DFT results

Ba<sub>2</sub>IrAu (R3m), biaxially strained by +1.2% in the (0001) plane | r2SCAN | lattice constant a 4.652 Å | lattice constant c 25.30 Å | density 6.977 g/cm³ | mean distance to the nearest neighbour 3.018 Å | shortest distance from Au to its first shell of neighbours 2.686 Å | longest distance from Au to its first shell of neighbours 2.686 Å
MgV<sub>5</sub>O<sub>12</sub> (C2), ε_[100] = +2%, uniaxial | HSE06 | lattice constant a 10.20 Å | lattice constant b 8.960 Å | lattice constant c 5.774 Å | density 3.181 g/cm³ | mean distance to the nearest neighbour 1.716 Å | shortest distance from Mg to its first shell of neighbours 2.066 Å
YbPd<sub>2</sub>Pt (P4/mmm), biaxially strained by +1.6% in the (001) plane | r2SCAN | lattice constant a 4.169 Å | density 14.09 g/cm³ | longest distance from Yb to its first shell of neighbours 2.948 Å | strain normal to the (001) plane -1.920 %
PtTi (P2<sub>1</sub>3) | PBEsol | lattice constant a 5.010 Å | density 12.83 g/cm³ | mean distance to the nearest neighbour 2.658 Å | shortest distance from Pt to another atom 2.658 Å
NiSi (Pmmn) | r2SCAN | lattice constant a 2.968 Å | lattice constant b 3.267 Å | lattice constant c 4.668 Å | density 6.368 g/cm³ | mean distance to the nearest neighbour 2.333 Å | shortest distance from Ni to its first shell of neighbours 2.333 Å; vs measured: a = 3.027 Å (powder XRD, on the paper's own axes); NiSi (Pnma): density = 5.92 g/cm³
V2IrNi2Si4 (P3m1), -1% uniaxial strain along [0001] | PBEsol | lattice constant a 3.840 Å | lattice constant c 9.885 Å | density 6.889 g/cm³ | mean distance to the nearest neighbour 2.355 Å | shortest distance from Ni to its first shell of neighbours 2.318 Å | longest distance from Ni to its first shell of neighbours 2.403 Å
CIF3 (Cmc21) | HSE06+D3 (remark: doubtful: two programs disagree under rev-vdW-DF2) | lattice constant a 8.088 Å | lattice constant b 10.79 Å | lattice constant c 4.922 Å
Pt3TiTeSe7 (Cm), +1.6% biaxial strain in the (001) plane | r2SCAN+D3(BJ) | lattice constant a 11.80 Å | lattice constant b 7.508 Å | lattice constant c 8.375 Å | density 7.867 g/cm³ | mean distance to the nearest neighbour 2.499 Å | shortest distance from Te to its first shell of neighbours 2.647 Å
Ga7P2Bi2Sb3 (R3m) | r2SCAN | lattice constant a 4.247 Å | lattice constant c 72.97 Å | density 5.827 g/cm³ | mean distance to the nearest neighbour 2.543 Å | shortest distance from Sb to its first shell of neighbours 2.618 Å | longest distance from Sb to its first shell of neighbours 2.667 Å
Na<sub>2</sub>TeF<sub>6</sub> (P312) | r2SCAN | lattice constant a 5.730 Å | lattice constant c 4.677 Å | density 3.591 g/cm³ | mean distance to the nearest neighbour 2.132 Å
Ca<sub>2</sub>Cd<sub>3</sub>Cu<sub>2</sub> (C2/m), biaxially strained by -1.6% in the (001) plane | r2SCAN | lattice constant a 10.09 Å | lattice constant b 4.289 Å | lattice constant c 7.560 Å | density 6.040 g/cm³ | mean distance to the nearest neighbour 2.767 Å | shortest distance from Cd to its first shell of neighbours 2.677 Å
MgZnHg<sub>2</sub>Te<sub>4</sub> (I-42m), biaxially strained by +3% in the (001) plane | HSE06 | lattice constant a 6.644 Å | lattice constant c 12.28 Å | density 6.133 g/cm³ | mean distance to the nearest neighbour 2.749 Å | shortest distance from Zn to its first shell of neighbours 2.691 Å | longest distance from Zn to its first shell of neighbours 2.691 Å